When Ta₅ZrCN₂ in P3m1 is calculated with r²SCAN, the volume is 14 Å³ per atom. We ran rVV10 on 1T-hafnium(IV) selenide in P3̄m1 (-1.2% biaxial strain parallel to (0001)) and found that its volume is 25 Å³ per atom. We ran GGA-PBEsol on CoAuCu in P3m1 (+1% biaxial strain in the (11-20) plane) and found that its volume is 13 Å³ per atom. We ran rigid-ion Morse (force field) on GeSiO₄ in Cmmm (-3% biaxial strain parallel to (001)) and found that its volume is 9 Å³ per atom. We ran HSE06 on VRh in P2/m (-1% biaxial strain in the (001) plane) and found that its volume is 13 Å³ per atom. Measurements on unstrained VRh (P4/mmm) find a volume of 13.58 Å³/atom (diffraction). We ran LAK on NiAs-type niobium(II) sulfide in P6₃/mmc (-1.5% biaxial strain parallel to (101̄0)) and found that its volume is 16 Å³ per atom. Experiment gives unstrained NbS (P63/mmc) a volume of 15.42 Å³/atom (diffraction). When W₂TiSi₂C₅ in R3m (+1% strain applied along the [0001] axis) is calculated with HSE06, the volume is 12 Å³ per atom. When SrPbAs in Cmcm is calculated with GGA-PBEsol, the volume is 28 Å³ per atom. When CaMo2O5 in P21/m is calculated with GGA-PBEsol (remark: doubtful: it relaxed to a cell whose proportions differ from the given one's by over 8%), the volume is 13 Å³ per atom. We ran vdW-DF3-opt2 on SbRh3 in Pm-3m and found that its volume is 15 Å³ per atom. We ran PET-OMat-S (machine-learned potential) on MgRuIrGa in F-43m and found that its volume is 14 Å³ per atom. When D022 TaAl3 in I4/mmm is calculated with TM, the volume is 16 Å³ per atom. Experimentally, it has a volume of 15.75 Å³/atom (293 K, diffraction).